Calculated properties

| formula | space group | measured | method | remark | formation enthalpy [eV per atom] |
|---|---|---|---|---|---|
| TiMoN2 | P-3m1 | - | r2SCAN | doubtful: it includes the strain energy of another functional's geometry | -1.10 |
| WRuGeSi3 | P4mm | - | PBEsol | - | -0.28 |
| In2Ga3P4As | Imm2 | - | revPBE | doubtful: it includes the strain energy of another functional's geometry | -0.32 |
| AgLi2CuS2 | P-6m2 | - | SevenNet-0 (machine-learned potential) | - | -0.56 |
| BaCdBiF | P4/nmm | - | PBE | doubtful: it includes the strain energy of another functional's geometry | -1.82 |
| Na2As2SnS6 | P-3 | - | SevenNet-0 (machine-learned potential) | - | -0.53 |
| AuCuSnBi | P2/m | - | PBE | - | -0.04 |
| FeCoMnNi | Pmmm | - | MACE-MPA-0 (machine-learned potential) | not the ground state | -0.03 |
| La3ScAl2O9 | Cmmm | - | PBEsol | - | -3.44 |
| YAl4BN6 | P3m1 | - | optB88-vdW | doubtful: it includes the strain energy of another functional's geometry | -1.36 |
| Al2AsSb | P3m1 | - | PBEsol | - | -0.23 |
| Nb2Cu3Ag | R-3m | - | LDA | - | 0.25 |
| BaH2 (barium hydride) | Fm-3m | BaH2 (Pnma): formation enthalpy -40.9 kcal/mol, or -0.591 eV/atom (298 K) | PBEsol | - | -0.49 |
| PtGe (platinum monogermanide) | P213 | PtGe (Pnma): formation enthalpy -91 kJ/mol (by direct synthesis calorimetry) | PBEsol | - | -0.32 |
| HfWN2 | P-6m2 | - | r2SCAN | - | -0.91 |
| Ta2O5 | Pbam | Ta2O5 (β): formation enthalpy -489 kcal/mol, or -3.029 eV/atom (powder, 298.15 K, combustion bomb calorimetry) | PBE | - | -2.75 |
| YTaO4 (yttrium tantalate) | P2/c | formation enthalpy -2067 kJ/mol (M' monoclinic, powder, 298 K, oxide melt solution calorimetry with literature oxide enthalpies) | LDA | - | -3.63 |
| HfSiC2 | Pm | - | PBEsol | doubtful: it includes the strain energy of another functional's geometry | -0.16 |
| NaSb | P4/mmm | NaSb (monoclinic, P21/c): formation enthalpy -15.8 kcal/mol (298 K) | SCAN | - | -0.39 |
| ordered VGe0.25Sn0.75 | Cm | - | PBEsol | - | 0.26 |
| ZnS3 | P-4m2 | - | PBEsol | - | -0.11 |
| InS | C2/m | InS (Pnnm): formation enthalpy -140.6 kJ/mol (298 K) | r2SCAN+D3(BJ) | - | -0.76 |
| CuZr2 | I4/mmm | formation enthalpy -32.85 kJ/mol (high-temperature calorimetry) | PBE | - | -0.15 |
| 1T-platinum ditelluride | - | formation enthalpy -81 kJ/mol, or -0.28 eV/atom (powder, 298.15 K, calorimetry) | PBE+D3(BJ) | - | -0.40 |
| FeSi (iron monosilicide) | Fm-3m | FeSi (P213): formation enthalpy -19 kcal/mol (298 K) | PBE | not the ground state | 0.31 |
| AgInSe2 (silver indium selenide) | I41/amd | AgInSe2 (I-42d): formation enthalpy -241.8 kJ/mol | PBEsol | - | -0.32 |
| NaTlCl3 | Fm-3m | - | PBEsol | - | -1.05 |
| ordered Hf0.5Zr2.5Ti2Si3 | Amm2 | - | r2SCAN | doubtful: it includes the strain energy of another functional's geometry | -0.89 |
| CrFeZnTl | P4mm | - | SevenNet-0 (machine-learned potential) | not the ground state | 0.40 |
| ordered Hf0.5Zr0.5Si | Pmm2 | - | r2SCAN | doubtful: it includes the strain energy of another functional's geometry | -0.57 |
| LiBiZr2O6 | P4/mmm | - | PBEsol | doubtful: it includes the strain energy of another functional's geometry | -2.53 |
| Hf2Si2PI | P4mm | - | WC | doubtful: it includes the strain energy of another functional's geometry | -0.71 |